DFT results

PBE+U run on cubic Rb₂CuNiF₆ in #225 finished: volume = 14.2 Å³/atom
DFT-PBE run on rhombohedral CuNbO₃ in #167 finished: volume = 11.4 Å³/atom; vs measured: CuNbO3 (C2/m): volume 13.54 Å³/atom (diffraction)
GFN1-xTB (tight binding) run on GeSi3 in P3m1 (remark: without LO-TO splitting) finished: highest zone-center phonon frequency = 445 cm-1; vs measured: Si0.75Ge0.25 (diamond-type random alloy, Fd-3m): highest zone-centre phonon 502 cm⁻¹ (film, 300 K, Raman scattering)
DFT-PBEsol run on trigonal KLaH₂ in #164 finished: volume = 19.4 Å³/atom